First-principles data

r2SCAN meta-GGA predicts that the (120) facet of ordered Rb0.25K0.5Li0.25Ge0.5Si0.5 [Pmmn] has a specific surface energy of 0.34 J m⁻².
r2SCAN+U gives Na2FeAlMo2O10 [P1] a spin-spiral energy gain over the lowest collinear state of 0.0 meV per magnetic atom, a share of the cost of twisting the spins removed by exchange frustration of 30 %, an angular deviation δθ from collinearity for the nearest twisted spin pair in the magnetic spiral of 0.00 deg and a spin-spiral rotation angle per unit length of 0 ° per nm.
r2SCAN meta-GGA predicts that MnPd8 [P-1] has a shear modulus G of 59 GPa and a Young's modulus of 158 GPa.
r2SCAN+rVV10 predicts that K4Cr4Te7Se [R3m] (remark: the magnetic order is undecided) has a magnetization M of 0.75 μ_B/atom.
r2SCAN meta-GGA predicts that YZrIrO6 [Pna21] (remark: without spin-orbit coupling) has a computed E_gap of 0.24 eV.
r2SCAN meta-GGA predicts that ZnAl3O5 [P3] has a computed E_gap of 0.00 eV.
DFT (PBEsol) predicts that the (211) facet of Li4Co4RuSi [P2/m] has a work function Φ of 3.22 eV.
PBEsol+DMFT at 600 K with a fixed double counting gives TiNb2Fe2Ru2Ga [P-4m2] (double counting: fixed, bands: pbesol, kelvin: 600) a magnetic-ion character at the poorer band edge in DMFT, set to 0 if gapless or if a wide band determines the gap of 0.00 %.
rev-vdW-DF2 predicts that La12Cu5AlSi3Se12S16 [P1] has an E_f of -1.61 eV atom⁻¹.
r2SCAN+rVV10 predicts that MnPt2AsF3 [P-1] (remark: the magnetic order is undecided) has a maximum on-site magnetic moment of 3.49 Bohr magnetons, a volume magnetization μ_0M of 0.43 T, an absolute spin polarisation at the Fermi level of 20 % and an energetic preference for ferromagnetism over the lowest-lying alternative ordering of 0.0 meV per magnetic atom.
r2SCAN meta-GGA gives Y3ScSi3 [Cc] (remark: the magnetic order is undecided) a magnetization M of 0.15 μ_B/atom.
r2SCAN meta-GGA gives Co2Hf2NbN5 [Cmc21] a calculated density of 9.48 g/cm³, an energy above the convex hull of competing phases of 104 meV per atom and a crystal binding energy relative to isolated atoms of 6.31 eV atom⁻¹.
r2SCAN+rVV10 gives LaHfSbO5 [P21/c] a volume of 13.7 Å³ per atom.
r2SCAN+U gives Zn3RuO5 [Pmma] a volume of 11.2 Å³ per atom.
r2SCAN+rVV10 gives GeSi2N4 [P-3m1] a volume of 9.9 Å³ per atom.
r2SCAN+DMFT at 600 K with a fixed double counting, paramagnetic predicts that Fe3Pt [Pm-3n] (double counting: fixed, bands: r2scan, kelvin: 600) has a charge gap of the paramagnetic DMFT solution of 0.0 eV, a maximum single-axis long-lived local moment of the paramagnetic phase from DMFT of 2.22 Bohr magnetons and a largest unscreened (instantaneous) local moment along one axis within DMFT of 2.60 Bohr magnetons.
r2SCAN meta-GGA predicts that the (110) facet of germanium disulfide [Fd-3m] has a specific surface energy of 0.29 J m⁻².
r2SCAN meta-GGA predicts that La2NbAg [P2/c] (remark: the magnetic order is undecided) has a magnetization M of 0.29 μ_B/atom.
r2SCAN meta-GGA gives rhombohedral trinickel diselenide [R32] a volume of 14.9 Å³ per atom. In experiments on it, the volume is 15.22 Å³/atom (diffraction).
r2SCAN meta-GGA gives the (0001) surface of Ti2AlC MAX phase [P63/mmc] a specific surface energy of 2.16 J m⁻².
r2SCAN meta-GGA gives MnAu2Sn3 [C2221] a calculated density of 9.93 g/cm³, an energy above the convex hull of competing phases of 87 meV per atom, a crystal binding energy relative to isolated atoms of 3.40 eV atom⁻¹ and a D(E_F) of 0.42 per eV per atom.
r2SCAN meta-GGA gives the (10-11) facet of La2Pd17 [R-3m] a work function Φ of 4.23 eV.
r2SCAN meta-GGA gives BaIn2ZrSe6 [Pnma] a calculated density of 5.59 g/cm³, an energy above the convex hull of competing phases of 83 meV per atom and a crystal binding energy relative to isolated atoms of 4.05 eV atom⁻¹.
r2SCAN+rVV10 predicts that SnSiF [P1] (treated as non-magnetic) has an E_f of -1.32 eV atom⁻¹.
r2SCAN meta-GGA gives CoBe2Si [I-4m2] an E_f of -0.24 eV atom⁻¹.
G0W0 with the Bethe-Salpeter equation (from r2SCAN) gives calcite-type aluminum orthoborate (remark: estimated for the indirect exciton, with the direct one at 8.28 eV) a computed optical bandgap at the G0W0/BSE level of 8.14 eV.
r2SCAN meta-GGA predicts that MgGa2GeO6 [R3] has a calculated density of 5.76 g/cm³, an energy above the convex hull of competing phases of 47 meV per atom and a crystal binding energy relative to isolated atoms of 5.00 eV atom⁻¹.
r2SCAN+rVV10 gives Sn2VO3(BO3) [P1] a calculated density of 4.93 g/cm³, an energy above the convex hull of competing phases of 317 meV per atom and a crystal binding energy relative to isolated atoms of 5.43 eV atom⁻¹.
r2SCAN+U gives LiZn2CoMn2O8 [P212121] a magnetization M of 0.00 μ_B/atom.
r2SCAN+D4 predicts that the (211) facet of tellurium dioxide [I-42d] has a specific surface energy of 0.44 J m⁻².
r2SCAN meta-GGA predicts that the (101) facet of HfCrP [Pnma] has a specific surface energy of 2.15 J m⁻².
r2SCAN+rVV10 predicts that the (120) facet of carbon monoxide [Pnma] has a specific surface energy of 0.06 J m⁻².